Calculated properties

Calculations on Ag8Mn [I4/mmm] with PBEsol (remark: not the ground state) yield a shear sound speed (polycrystalline) of 1.801 km s⁻¹ and a Debye temperature from elastic constants of 237.6 K.
With PBEsol, we obtain for LaSc2Cu [P4mm] (on the lattice of LaY2Cu) (remark: without LO-TO splitting) a highest-frequency Γ mode without LO–TO splitting of 166 cm-1.
Calculations on Al2SrTe4 [I422] (biaxially strained by -2.25% in the (001) plane) with r²SCAN yield a lattice parameter a of 8.212 Å, a cell parameter along the c axis of 6.780 Å, a mass per unit volume of 4.736 g/cm³, a mean nearest-neighbour (NN) spacing of 2.751 Å, a shortest bond length from Sr to its first coordination sphere of 3.478 Å and a distance from Sr to its farthest first-shell neighbor of 3.478 Å.
Calculations on Hf4Si2CN [P-3m1] with r2SCAN-L yield a density of states within about 0.2 eV of the Fermi energy of 0.359 states/eV per atom.
With SevenNet-l3i5 (machine-learned potential), we obtain for Nb5Fe [P4/mmm] a Voigt–Reuss–Hill shear modulus of 29.11 GPa, a Young's modulus (Voigt–Reuss–Hill average) of 83.17 GPa, an elastic tensor component C11 of 246.7 GPa, an elastic tensor component C12 of 159.7 GPa, an elastic tensor component C13 of 174.6 GPa and an elastic tensor component C33 of 236.4 GPa.
Calculations on Ti4Ru3Cu [Pmmm] (on the lattice of Ti4Co3Cu) with r²SCAN yield a density of states within about 0.2 eV of the Fermi energy of 0.578 states/eV per atom.
Calculations on Zn2BeCdS4 [P3m1] (at the lattice parameters of MgBeZn2S4) with LC-ωPBE (remark: without LO-TO splitting) yield a highest-frequency Γ mode without LO–TO splitting of 642 cm-1.
With SG4, we obtain for InTaO4 [Cmmm] (remark: without LO-TO splitting) a highest-frequency Γ mode without LO–TO splitting of 794 cm-1. Measurements on InTaO4 (P2/c) find a highest zone-centre phonon of 829 cm⁻¹ (powder, Raman scattering).
Calculations on AgNCO [P21/m] (-1.5% uniaxial strain along [100]) with HSE06+D3 (remark: without LO-TO splitting) yield a highest-frequency Γ mode without LO–TO splitting of 2307 cm-1. In the lab, unstrained AgNCO (P21/m) shows a highest zone-centre phonon of 2152 cm⁻¹ (powder, FT-IR absorption).
With r²SCAN, we obtain for LiOsCl6 [P-1] a vL (polycrystal) of 3.007 km s⁻¹, a shear sound speed (polycrystalline) of 1.756 km s⁻¹ and a Debye temperature from elastic constants of 204.5 K.
With r²SCAN, we obtain for ZnLaSi [I-4m2] a density of states within about 0.2 eV of the Fermi energy of 0.576 states/eV per atom, an orientationally averaged unscreened plasma frequency of 2.946 eV, an in-plane Drude plasma frequency of 2.813 eV, a c-axis unscreened plasma energy of 3.194 eV, a mean ρ0 × λ over crystal directions of 20.78 10⁻¹⁶ Ω m² and a ρ0λ within the basal plane of 23.11 10⁻¹⁶ Ω m².
Calculations on 2H-WS2 [P63/mmc] (-3% uniaxial strain along [1-100]) with GFN1-xTB (tight binding) (remark: doubtful: it relaxed to a cell whose proportions differ from the given one's by over 8%) yield an E_strained − E_unstrained of 10.11 meV/atom and a uniaxial normal stress (compression negative) of -6.493 GPa.
With r²SCAN, we obtain for SrAg5 [F-43m] a density of states within about 0.2 eV of the Fermi energy of 0.463 states/eV per atom, an orientationally averaged unscreened plasma frequency of 4.940 eV and a mean ρ0 × λ over crystal directions of 15.76 10⁻¹⁶ Ω m².
Calculations on Mg2CdO3 [P3m1] with HSE06 yield a theoretical energy gap of 2.5 eV.
With r²SCAN, we obtain for WScF6 [Fm-3m] a density of states within about 0.2 eV of the Fermi energy of 1.441 states/eV per atom.
With DD-r2SCANH+SOC, we obtain for Cs4Au2SbP [Amm2] a theoretical energy gap of 1.9 eV.
With PBEsol, we obtain for AlNaPH [P63mc] a formation energy from the elements of -0.5 eV per atom.
With SevenNet-l3i5+D3(BJ) (machine-learned potential), we obtain for V2MgO2F8 [C2/m] a bulk modulus of 24 GPa.
With PET-OMat-S (machine-learned potential), we obtain for perovskite AlSc3N a mean atomic volume of 17 Å³/atom.
With r²SCAN, we obtain for InCuZr6 [Pm-3] a mean atomic volume of 21 Å³/atom.
Calculations on Rb2Ca2SbBi [P4mm] (-3% uniaxial strain parallel to [100]) with r²SCAN yield a cell parameter along the c axis of 8.692 Å, a mass per unit volume of 3.895 g/cm³, a mean nearest-neighbour (NN) spacing of 3.370 Å, a shortest bond length from Rb to its first coordination sphere of 3.774 Å, a distance from Rb to its farthest first-shell neighbor of 4.918 Å and an average lateral strain of 0.663 %.
With MACE-MPA-0 (machine-learned potential), we obtain for Sr2Ca2Mg2AsP3 [Cm] a formation energy from the elements of -1.1 eV per atom.
Calculations on Sn2GePb5 [Pm] (biaxially strained by +4.5% in the (001) plane) with PBEsol yield a lattice parameter a of 8.540 Å, a b of 4.907 Å, a cell parameter along the c axis of 8.011 Å, a mass per unit volume of 7.132 g/cm³, a mean nearest-neighbour (NN) spacing of 2.849 Å and a shortest bond length from Sn to its first coordination sphere of 2.835 Å.
Calculations on SiGe7 [P-4m2] with PET-MAD-S 1.6 (machine-learned potential) yield a mean atomic volume of 23 Å³/atom.
With PBEsol+DMFT, we obtain for Sn2TiZr5 [I4/mmm] a largest long-lived d-shell local moment in the paramagnetic state of 0.471 Bohr magnetons, a largest unscreened (instantaneous) d-shell local moment of 1.696 Bohr magnetons and a quasiparticle mass enhancement of 1.104.
Calculations on HgCd3S2Se2 [P3m1] with PBEsol+D3 (remark: doubtful: the gap is so narrow that the bands may be inverted) yield a hole effective mass mh* harmonically averaged over directions of 0.123 m₀.
Calculations on Co2CdP2 [I4/mmm] (biaxially strained by +1.5% in the (100) plane) with PBEsol yield a theoretical energy gap of 0.0 eV.
Calculations on BeMgGe2P4 [I-4] (biaxially strained by +2% in the (110) plane) with SCAN0 yield a theoretical min. direct gap of 2.651 eV.
Calculations on HfZr3Ag2 [P4mm] with PET-OMAD-S (machine-learned potential) yield a bulk modulus of 102 GPa.
With PBEsol, we obtain for Cu2AgIr [P4/mmm] (remark: without LO-TO splitting) a highest-frequency Γ mode without LO–TO splitting of 231 cm-1.
With PBEsol, we obtain for AgCs2F3 [Immm] a formation energy from the elements of -2.0 eV per atom.
Calculations on Sc2SSeH2 [P-3m1] with HSE06 yield a theoretical min. direct gap of 1.762 eV.